Calculations on a neutral vacancy on the In sublattice (site 2 of 2) in triclinic In2Al5AsSb6 (P1, triclinic) (28-atom cell, μi = μi(pure element)) with LDA (remark: doubtful: it includes the strain energy of another functional's geometry) yield a formation energy of 2.69 eV.

Calculations on a neutral Ga vacancy in InGaO3 (R-3) (40-atom cell) with GGA-PBEsol yield a mean outward shift of the defect site's first shell of neighbours of 0.201 Å and a largest shift of a host atom of 0.281 Å.

Calculations on the (001) surface of AgCuSn (I4/mmm) (19.2 Å film) with LDA yield a work function of 4.69 eV.

Calculations on Ni (Fm-3m) with r²SCAN+rVV10 (remark: doubtful: the average over energy may be far from the value at the Fermi level itself, and can even change the other way) yield a density of states within about 0.4 eV of the Fermi level of 1.169 states/eV per atom.

With WC, we obtain for a (001) film of CrO2 (about 7 Å thick, with S for the outermost O) a work function of 5.35 eV.

When bulk GaN (zincblende, F-43m) is measured, the band gap is 3.3 eV (0 K, direct). With PBE0@PBE, we obtain for the (110) face of zinc-blende GaN (F-43m, cubic) (9.5 Å slab) a theoretical smallest direct gap of 3.495 eV.

With GGA-PBE, we obtain for In-site Pb in rhombohedral InScO3 (R3c, rhombohedral) (1/8 substitution) a lattice constant a of 5.490 Å, a lattice constant c of 14.64 Å, a mean distance from the doped site to its 6 nearest neighbours of 2.374 Å and a change in volume per atom of 1.354 %.

As measured, GeO2 (P3221) has a band gap of 6.6 eV (hexagonal, quartz type). Calculations on alpha-quartz GeO2 with PBE+rVV10L yield a theoretical band gap of 3.38 eV.

With GGA-PBEsol, we obtain for the (0001) face of D019 YAl3 (6.8 Å slab) a surface energy of 1.30 J/m2.

With GGA-PBEsol, we obtain for a (001) film of HfTa2Si6 (about 13 Å thick ({0001} on the underlying hexagonal axes), with V for the outermost Si) (remark: doubtful) a density of states within about 0.2 eV of the Fermi level of 0.888 states/eV per atom.

Calculations on orthorhombic ZrSi2O6 (C222, orthorhombic) with r²SCAN yield a volume of 17.0 Å³/atom.

With GGA-PBE, we obtain for the (001) face of monoclinic CoAl5 (P2/m, monoclinic) (13.0 Å slab) a theoretical band gap of 0.00 eV.

With PET-OMat-S (machine-learned potential), we obtain for In substituting for Cr in NbMo2CrN4 (P-6m2) (1 in 4) a substitution energy of 3.46 eV.

Calculations on Ga-site Sn (site 1 of 3) in trigonal ordered In0.25Ga0.75Se0.75S0.25 (P3m1, trigonal) (1/12 substitution) with r²SCAN+D3(BJ) (remark: doubtful) yield a lattice constant c of 16.19 Å.

With GGA-PBEsol, we obtain for In-site Cd (4-fold site) in cubic Pt3In7 (Im-3m, cubic) (1/28 substitution) (remark: doubtful) a substitution energy of 0.29 eV.

Calculations on the (11-20) face of wurtzite GaSb (P6_3mc, hexagonal) (8.5 Å slab) with PBE+D3 (remark: doubtful: it includes the strain energy of another functional's geometry) yield a surface energy of 0.54 J/m2.

Calculations on a neutral interstitial H atom in cubic ordered Hf0.75Ti0.25N (Pm-3m, cubic) (32-atom cell, μi = μi(pure element)) with GGA-PBE yield a formation energy of 1.61 eV.

When InSb0.5As0.5 (alloy, zinc blende, F-43m) is measured, the band gap is 0.11 eV (film, 5 K, magneto-infrared transmission). Calculations on the (11-20) face of CuPt-ordered InSb0.5As0.5 (R3m, rhombohedral) (8.9 Å slab) with HSE yield a theoretical smallest direct gap of 1.345 eV.

Calculations on the (010) face of monoclinic BiSbSTe2 (Cm, monoclinic) (6.3 Å slab) with GGA-PBEsol yield an ionization energy of 4.64 eV.

With GGA-PBEsol, we obtain for Al substituting for Si in willemite-II Si3N4 (I-43d) (1 in 12) (remark: doubtful) a net spin moment of the cell of 0.995 μB.

With GGA-PBEsol, we obtain for the (111) surface of W3Ni (Pm-3m) (11.2 Å film) a work function of 5.12 eV.

With revPBE, we obtain for the (11-20) face of rhombohedral ordered AlP0.5As0.5 (R3m, rhombohedral) (3.9 Å slab) an ionization energy of 5.75 eV.

Calculations on monoclinic ordered Ta0.75Nb0.25NO (Cm, monoclinic) with MACE-MPA-0+D3(BJ) (machine-learned potential) yield a bulk modulus of 200 GPa.

With r²SCAN, we obtain for monoclinic Si6GeC3Sn2 (Cm, monoclinic) a formation energy of 0.36 eV/atom.

Experimentally, bulk Ti (P63/mmc) has a band gap of 0 eV (a metal, no gap). With GGA-PBE, we obtain for the (11-20) surface of α-Ti (P63/mmc) (7.3 Å film) a theoretical band gap of 0.00 eV.

With PET-OMat-S (machine-learned potential), we obtain for cubic HfSn3C4 (P-43m, cubic) a bulk modulus of 124 GPa.

Calculations on Zn2ZrTiO6 (C2/m) with GGA-PBE yield a bulk modulus of 131 GPa.

Calculations on a neutral As-on-Ga antisite (site 3 of 3) in rhombohedral Ga5AlAs6 (R3, rhombohedral) (48-atom cell, μi = μi(pure element)) with GGA-PBE yield a formation energy of 1.85 eV.

Measurements on ZnO (P63mc) find an electron affinity of 4.35 eV (approximate). With HSE06@PBE, we obtain for the (001) surface of rock-salt ZnO (Fm-3m) (10.8 Å film) an electron affinity of 4.24 eV.

Calculations on the (001) surface of HfO2 (Pbca) (15.3 Å film) with GGA-PBEsol (remark: doubtful: it includes the strain energy of another functional's geometry) yield a surface energy of 1.79 J/m2.

With GGA-PBEsol, we obtain for the (010) surface of GeSiO4 (Cmmm) (6.1 Å film) an electron affinity of 5.50 eV.

With GGA-PBE, we obtain for the (010) face of orthorhombic CdHgZnTe3 (Imm2, orthorhombic) (6.9 Å slab) a mean distance to the nearest neighbour of 2.740 Å, a distance between the film's outermost nuclei of 5.025 Å and a shortest distance between two atoms of 2.634 Å.